According to HSE06, NaBaLaBr<sub>6</sub> (space group P3) (under biaxial strain of +0.5% in the (0001) plane) has a calculated minimum direct energy gap of 5.176 eV, a ΔE vs. the undeformed cell of 0.167 meV per atom and an average in-plane normal stress (+ tensile, − compressive) of 0.178 GPa. According to r²SCAN+D3(BJ), TeSe<sub>3</sub>O<sub>8</sub> (space group Pm) has a shortest Se–neighbor distance in the first coordination shell of 1.629 Å and a longest Se–neighbour distance in the first coordination sphere of 1.821 Å. According to rev-vdW-DF2, NbTi<sub>2</sub>SSe<sub>5</sub> (space group P3m1) (under biaxial strain of +1% in the (0001) plane) has a D(E) averaged from about 0.2 eV below to about 0.2 eV above E<sub>F</sub> of 0.455 states/eV per atom, a ΔE vs. the undeformed cell of 1.812 meV per atom and an average in-plane normal stress (+ tensile, − compressive) of 1.383 GPa. At the PBEsol level, Zr<sub>3</sub>InN (space group Pm-3m) (-2% axial strain in the [001] direction) shows a uniaxial normal stress (compression negative) of -1.105 GPa. According to PBEsol, SrZrSb (space group I4/mmm) (under biaxial strain of +3.6% in the (001) plane) has a calculated band gap E<sub>g</sub> of 0.00 eV. At the r2SCAN level, UV<sub>2</sub>O<sub>6</sub> (space group C2/m) (remark: doubtful) shows a D(E) averaged from about 0.2 eV below to about 0.2 eV above E<sub>F</sub> of 0.222 states/eV per atom and a spin polarisation in the vicinity of the Fermi level of 100 %. At the HSE06 level, HgCd2S2Se (space group P3m1) (on the lattice of HgZn2S2Se) shows a calculated band gap E<sub>g</sub> of 1.24 eV. According to rev-vdW-DF2, Zn2In2S5 (space group R3m) (-1.5% biaxial strain in the (11-20) plane) (remark: doubtful: the gap is so narrow that the bands may be crossed or inverted) has a calculated band gap E<sub>g</sub> of 0.12 eV. Experimentally, unstrained Zn2In2S5 (IIIa, R3m) has a band gap of 2.65 eV (77 K, direct, E perpendicular to c, reflection). At the MACE-MPA-0 (machine-learned potential) level, Li<sub>2</sub>CsAsI<sub>6</sub> (space group R-3) shows a formation energy of -1.02 eV atom⁻¹. At the PET-MAD-S 1.6 (machine-learned potential) level, NbCu2CoAl2 (space group Pmma) (+2% uniaxial strain along [010]) shows a ΔE vs. the undeformed cell of 1.907 meV per atom and a uniaxial normal stress (compression negative) of 2.106 GPa. At the PBEsol level, TiV<sub>2</sub>CrN<sub>4</sub> (space group Imma) (Imma-type order, 62% pairs of dissimilar atoms) (remark: doubtful) shows a D(E) averaged from about 0.4 eV below to about 0.4 eV above E<sub>F</sub> of 0.624 states/eV per atom, a spin polarisation in the vicinity of the Fermi level of -11.47 %, a largest on-site spin moment of 2.071 Bohr magnetons and a ΔE relative to the P2/m configuration of -17.52 meV per atom. According to rSCAN, Y<sub>2</sub>HfTiZn<sub>12</sub> (space group P-6m2) (remark: doubtful: it includes the strain energy of another functional's geometry) has a formation energy of -0.24 eV atom⁻¹. At the r2SCAN level, Ca3PdGa3Ge2 (space group P-62m) (+1% biaxial strain in the (0001) plane) shows a D(E) averaged from about 0.2 eV below to about 0.2 eV above E<sub>F</sub> of 0.300 states/eV per atom, a ΔE vs. the undeformed cell of 1.279 meV per atom and an average in-plane normal stress (+ tensile, − compressive) of 1.184 GPa. At the PBEsol level, pyrite PdSe<sub>2</sub> (+1% axial strain in the [010] direction) shows a V/N of 19.4 Å³ per atom. Experiment gives unstrained PdSe2 (Pbca) a volume of 21.20 Å³/atom (diffraction). According to vdW-DF2, Ti<sub>2</sub>NbCoSi<sub>4</sub> (space group Pmmm) (remark: doubtful: it relaxed to a cell whose proportions differ from the given one's by over 8%) has a formation energy of -0.09 eV atom⁻¹. According to LDA, Hf2VPb (space group P4/mmm) has a D(E) averaged from about 0.2 eV below to about 0.2 eV above E<sub>F</sub> of 0.875 states/eV per atom and a mean Fermi speed of 2.990 10⁵ m/s. At the r2SCAN level, GdAgOSe (space group P4/nmm) (under biaxial strain of +1.5% in the (001) plane) shows a V/N of 18.9 Å³ per atom. At the MACE-MPA-0 (machine-learned potential) level, TaCoNiAl<sub>5</sub> (space group Pmm2) shows a V/N of 13.9 Å³ per atom. At the MACE-MPA-0 (machine-learned potential) level, SbAlPAs (space group Cm) shows a formation energy of -0.10 eV atom⁻¹. According to HSE06, SrPbF<sub>6</sub> (space group R-3) has a formation energy of -2.81 eV atom⁻¹. According to GLLB-SC, ordered MgS<sub>0.25</sub>Se<sub>0.75</sub> (space group Amm2) has a directionally averaged hole effective mass (harmonic mean) of 0.671 m_e. According to r2SCAN, TiCo<sub>4</sub>Cu (space group F-43m) (remark: doubtful) has an elastic modulus C<sub>44</sub> of 80.68 GPa, a largest on-site spin moment of 1.771 Bohr magnetons, an isotropic Poisson ratio (VRH) of 0.335, a polycrystalline longitudinal sound velocity of 5.743 km s⁻¹, a S-wave velocity of the polycrystalline material of 2.860 km s⁻¹ and a Debye temperature from elastic constants of 417.4 K. According to vdW-DF3-opt1, PbGeS<sub>3</sub> (space group P-31m) (remark: doubtful) has a D(E) averaged from about 0.2 eV below to about 0.2 eV above E<sub>F</sub> of 0.529 states/eV per atom. At the HSE06+D3(BJ) level, NbOBrI<sub>2</sub> (space group C2/m) ((010) plane strained biaxially by +1%, remaining dimensions unchanged) shows a calculated minimum direct energy gap of 1.444 eV.